Computed values

PET-OMat-S (machine-learned potential) gives Ca2PtNi3P4 (P-4m2) a V/N of 15.2 Å3/atom.

PBEsol gives Cr3PtN (P-4m2) a V/N of 11.1 Å3/atom.

PBEsol gives Lu3AlO6 (Cmc21) a V/N of 12.2 Å3/atom.

EAM (force field) predicts that AlMo5 (Cmmm) (-0.75% biaxial strain in the (010) plane) has a V/N of 15.8 Å3/atom.

vdW-DF-C09 predicts that Cu3Au-type VPt3 has a V/N of 14.6 Å3/atom. Experimentally, it has a volume of 14.59 Å³/atom (diffraction).

rVV10 gives W2VSe4Te2 (P3m1) (biaxial ε∥ = -2%, (0001) plane) a V/N of 22.8 Å3/atom.

PBEsol gives Ru7Co (Fm-3m) (+1.6% biaxial strain in the (001) plane) a V/N of 13.2 Å3/atom.

MS1 predicts that CaRh3Si2 (P6/mmm) has a V/N of 16.1 Å3/atom.

r2SCAN predicts that FeMg6Ge2 (P-62m) has a V/N of 18.8 Å3/atom.

PBEsol predicts that Ca3Mg6Sb2PAs3 (P31m) has a V/N of 24.3 Å3/atom.

r2SCAN predicts that Ti2Co4GaAl (I-4m2) (remark: doubtful) has a V/N of 12.3 Å3/atom.

r2SCAN predicts that ScHfAs (P4/nmm) has a V/N of 19.9 Å3/atom.